DFT results

ordered WS0.25Te1.75 (space group Cm) was studied in HSE06, where its calculated widest band gap in the vicinity of the Fermi level equals 1.036 eV and its calculated energy of the lowest unoccupied state relative to the highest occupied state equals 1.036 eV. Within HSE12, Ga_{Sn} (site 2 of 2) in Ca9Sn3O2 (space group P-3m1) (site fraction 1/6) (remark: doubtful: the k-mesh, or the interpolation on it, may be too coarse) is found to have a calculated widest band gap in the vicinity of the Fermi level of 0.373 eV, a calculated energy of the lowest unoccupied state relative to the highest occupied state of 0.000 eV, a total spin moment m_s of the cell of 0.500 Bohr magnetons and a maximum atom-resolved spin moment of 0.055 Bohr magnetons. Within GW (G₀W₀@r²SCAN), Ti_{Si} in orthorhombic copper zinc silicon sulfide (site fraction 1/4) is found to have a calculated widest band gap in the vicinity of the Fermi level of 2.115 eV and a calculated energy of the lowest unoccupied state relative to the highest occupied state of 2.115 eV. Experimentally, undoped Cu2ZnSiS4 (orthorhombic, wurtzite-derived, Pmn21) has a band gap of 2.94 eV. Neutral v_{In} in In2GaAl4P7 (space group Imm2) (simulation box of 28 atoms) was studied in HSEsol (remark: doubtful: the moment doesn't fit the electron count, so bands are partly filled on this k-mesh), where its calculated widest band gap in the vicinity of the Fermi level equals 1.026 eV, its calculated energy of the lowest unoccupied state relative to the highest occupied state equals 0.000 eV, its total spin moment m_s of the cell equals 2 Bohr magnetons and its maximum atom-resolved spin moment equals 0.471 Bohr magnetons. ordered Hg0.375Zn0.625Te (space group Cm) was studied in optPBE-vdW, where its calculated widest band gap in the vicinity of the Fermi level equals 0.205 eV and its calculated energy of the lowest unoccupied state relative to the highest occupied state equals 0.205 eV. Within TASK, Ta_{Mo} (site 2 of 2) in β-magnesium molybdate (site fraction 1/4) is found to have a calculated widest band gap in the vicinity of the Fermi level of 3.867 eV and a calculated energy of the lowest unoccupied state relative to the highest occupied state of 0.168 eV. When undoped MgMoO4 (C2/m) is measured, the band gap is 4.97 eV (single crystal, optical absorption edge). Within HSE06, Sn_{Al} (next to 4 As) in Ga5Al2As6Sb (space group R3m) (site fraction 1/6) (remark: doubtful) is found to have a calculated widest band gap in the vicinity of the Fermi level of 0.354 eV. Sn_{Ir} in CsBaIrH6 (space group F-43m) (site fraction 1/8) was studied in HSE06, where its calculated widest band gap in the vicinity of the Fermi level equals 3.322 eV, its calculated energy of the lowest unoccupied state relative to the highest occupied state equals 0.558 eV, its total spin moment m_s of the cell equals 1 Bohr magnetons and its maximum atom-resolved spin moment equals 0.031 Bohr magnetons.